DFT results

Formula  Space group  Theory  Volume [Å³ per atom]  experimental value
PtPd$_3$Sc$_4$  R-3m  r²SCAN  17.8  -
Rh$_2$RuGe$_4$  C2/m  r²SCAN  16.9  -
NiAg$_2$Rb$_3$F$_9$  P-3m1  r²SCAN+U  15.4  -
Fe$_2$Mg$_3$Sc$_2$  Cmmm  r²SCAN  19.9  -
CoIr2Ge4  C2/m  r²SCAN  16.3  -
W$_2$K$_2$O$_7$  P2$_1$/c  r²SCAN  14.6  volume 14.36 Å³/atom (diffraction)
SiP$_2$O$_7$  Pa-3  r²SCAN  11.2  SiP2O7 (P21/c): volume 10.88 Å³/atom (diffraction)
MnGa2Br2Cl6  C2/m  r²SCAN+U+rVV10  27.4  -
PdRhBaGe$_2$  I-4m2  r²SCAN  22.0  -
UCs$_4$Ge$_8$O$_{20}$  P2$_1$/c  r²SCAN+U  17.3  volume 17.05 Å³/atom (296 K, diffraction)
V5Mo3  Cmmm  r²SCAN  14.1  -
sodium lanthanum copper fluoride (NaLaCu₂F₈)  I422  r²SCAN+U  13.3  -
GaFrHP$_3$O$_{10}$  C2  r²SCAN  14.5  -
Tl3CaMn2Cl9  P-3m1  r²SCAN+U+rVV10  26.4  -
RhWTa$_6$  Pm-3  r²SCAN  17.3  -
K$_3$TlI$_6$O$_{18}$  P-1  r²SCAN  17.1  -